First-principles data

- WPtNi (space group I4mm): DFT (PBEsol) formation energy -0.17 eV/atom
- tetragonal ScCaSe₂ (space group #123): hybrid DFT (HSE06) density of states within about 0.2 eV of the Fermi level 0.324 states/eV per atom, mean Fermi velocity 6.689 10⁵ m/s
- tetragonal ZnLiCsS₂ (space group #119): PBE0 theoretical band gap 4.41 eV
- CuPt-ordered AlGaAs₂, 0.5 GPa: vdW-DF3-opt2 volume 23.1 Å³/atom
- tetragonal InFrO₂ (space group #122): hybrid DFT (HSE06) formation energy -1.43 eV/atom
- tetragonal MgLi₂Sr₂O₂Se₂ (space group #139): MN15 theoretical band gap 5.17 eV
- α-copper gallium oxide, uniaxial [0001] strain of +1.6%: DFT (r2SCAN) (remark: without LO-TO splitting) highest zone-center phonon 702 cm-1 [experimental value: unstrained CuGaO2 (rhombohedral delafossite, R-3m): highest zone-centre phonon 729 cm⁻¹ (Raman spectroscopy)]
- Ti3C2N (space group P-3m1), on the lattice of Zr3C2N: DFT (PBEsol) resistivity times mean free path, ρλ (along c) 24.40 10⁻¹⁶ Ω m²
- pyrite-type PtBi2 (space group Pa-3): DFT (PBEsol) volume 25.3 Å³/atom [experimental value: volume 25.08 Å³/atom (diffraction)]
- ZrNi2P2 (space group I4/mmm), -1% biaxial strain in the (100) plane: hybrid DFT (HSE06) (remark: without LO-TO splitting) highest zone-center phonon 504 cm-1
- rhombohedral GdNaSe₂ (space group #166), (0001) plane strained biaxially by -2.4%, remaining dimensions unchanged: DFT (PBEsol) lowest optical phonon at the zone centre (negative if imaginary) 116.8 cm⁻¹
- cubic InCoMn₂ (space group #216), biaxial ε_∥ = -1.5%, (111) plane: HISS (remark: not the ground state; doubtful; without LO-TO splitting) highest zone-center phonon 223 cm-1